| Formula | Space group | Case | Theory | Result | lab value |
|---|---|---|---|---|---|
| orthorhombic GeSe2 | Fdd2 | - | r²SCAN+rVV10 | crystallographic density D_x 4.38 g/cm3; energy above the lowest-energy combination of other phases 11 meV per atom; crystal binding energy relative to isolated atoms 3.44 eV/atom | GeSe2 (orthorhombic): density = 4.345 g/cm³; GeSe2 (phase not stated): cohesive energy = 3.14 eV per atom (heats of formation) |
| hexagonal InNZr2(10-10) slab | P6_3/mmc | - | RPBE | ΔE_H (RPBE) -0.57 eV; ΔE_O (RPBE) -1.81 eV; difference in energy of adsorption (H minus O) at the GGA-RPBE level 1.24 eV | - |
| monoclinic BiHgSb | C2/m | - | HSE06 with spin-orbit coupling | spin–orbit lowering of the HSE06 gap E_g 0.00 eV | - |
| wurtzite CdS | - | - | DD-r²SCANH with spin-orbit coupling | calculated band-gap energy 2.73 eV | band gap = 2.42 eV (wurtzite, at Γ) |
| KYP2O7 | Cmcm | - | r2SCAN | volume 14.7 Å^3/atom | - |
| orthorhombic Ba2Ge2Te5 | Pna2_1 | - | HSE06 | calculated direct gap E_g^dir 1.43 eV; calculated E_g (with SOC) 1.30 eV | - |
| MnPd6Bi | Fm-3m | - | r2SCAN | volume 16.1 Å^3/atom | - |
| cubic N8TaZr7 | Fm-3m | - | r2SCAN | heat of formation -1.82 eV/atom | - |
| cubic Ge2O7Sc2 | Fd-3m | - | HSEsol | calculated band-gap energy 5.65 eV | - |
| Ba3Zr2O7 | I4/mmm | (001) surface | HSE06, as a correction to r²SCAN+rVV10 | HSE06-calculated ionization energy (IE) 4.72 eV; E_vac − E_CBM (HSE06, most stable face) 0.01 eV | - |
| MgIr6Si4 | P-6m2 | - | r2SCAN | volume 14.4 Å^3/atom | - |
| UCo3 | R-3m | - | r2SCAN | crystallographic density D_x 12.47 g/cm3; crystal binding energy relative to isolated atoms 4.98 eV/atom; total density of states (TDOS) at E_F 1.06 per eV per atom | - |
| cubic Bi8Ni8Pr7Sr | F-43m | - | HSE06 | crystallographic density D_x 9.10 g/cm3; energy above the lowest-energy combination of other phases 38 meV per atom | - |
| orthorhombic Na2PdSe2 | Cmc2_1 | - | r²SCANh | heat of formation -1.00 eV/atom | - |
| monoclinic BaCl5Y | C2/c | - | r2SCAN | magnetization M 0.00 Bohr magnetons per atom | - |
| Be2PH | Pm | - | HSE06 | calculated band-gap energy 3.05 eV | - |
| orthorhombic HfO32Sn15 | Fmmm | - | r²SCANh | calculated E_g (with SOC) 3.00 eV; crystallographic density D_x 7.13 g/cm3; energy above the lowest-energy combination of other phases 7 meV per atom | - |
| monoclinic double perovskite NbO6Sr2Yb | - | - | r²SCAN+rVV10 | crystallographic density D_x 6.51 g/cm3; energy above the lowest-energy combination of other phases -43 meV per atom; crystal binding energy relative to isolated atoms 6.36 eV/atom | - |
| orthorhombic CoMn2Sn | Imm2 | - | r2SCAN | mean formation energy of a set of vacancies 0.50 eV | - |
| triclinic Ag16CGe7O24(001) slab | P1 | - | r2SCAN | surface energy σ 0.66 J/m^2 | - |
| tetragonal B2BaCo2 | I4/mmm | - | r2SCAN | crystallographic density D_x 6.16 g/cm3; energy above the lowest-energy combination of other phases 14 meV per atom; crystal binding energy relative to isolated atoms 4.97 eV/atom; total density of states (TDOS) at E_F 0.34 per eV per atom | - |
| orthorhombic BCoNi2 | Pnma | - | r2SCAN | largest atom-resolved magnetic moment 1.51 μB; magnetization 0.61 T; spin polarization ratio at the Fermi energy (absolute value) 38 %; energy gain of the FM state over the most stable alternative spin configuration 14 meV per magnetic atom | - |
| L12 FePt3 | Pm-3m | - | PBEsol | magnetization M 0.00 Bohr magnetons per atom | Fe0.25Pt0.75 (alloy, Fm-3m): saturation moment per atom = 0.94 μB (4.2 K, magnetization) |
| orthorhombic Ag6NdZn6(121) slab | Immm | - | r2SCAN | work function 4.08 eV | - |
| tetragonal FeSiTa4 | P4/mcc | - | r2SCAN | volume 16.0 Å^3/atom | - |
| Sr3Cu8Sn4 | P63mc | - | PBEsol | elastic shear modulus 35 GPa; modulus of elasticity in tension 91 GPa | - |
| cubic KO3Ta | Pm-3m | - | DD-r²SCANH with spin-orbit coupling | difference between the lowest direct and fundamental band gaps (E_dir − E_g) in DD-r2SCANH 0.57 eV | - |
| orthorhombic Ca3O4Sr | Cmmm | neutral O vacancy defect (VO) | r2SCAN | change in total supercell magnetisation on introducing a vacancy 0.00 μB | - |
| triclinic As32Be15IrSn16 | P1 | - | r2SCAN | heat of formation -0.22 eV/atom | - |
| orthorhombic CaMgSi(100) slab | Pnma | - | r2SCAN | surface energy σ 0.91 J/m^2 | - |
| orthorhombic InS | - | - | G0W0 from r²SCAN | calculated QP gap at the G0W0 level 1.67 eV | band gap = 1.9 eV (orthorhombic) |
| orthorhombic Ca3Pd4Si4(010) slab | Immm | - | r2SCAN | work function 3.83 eV | - |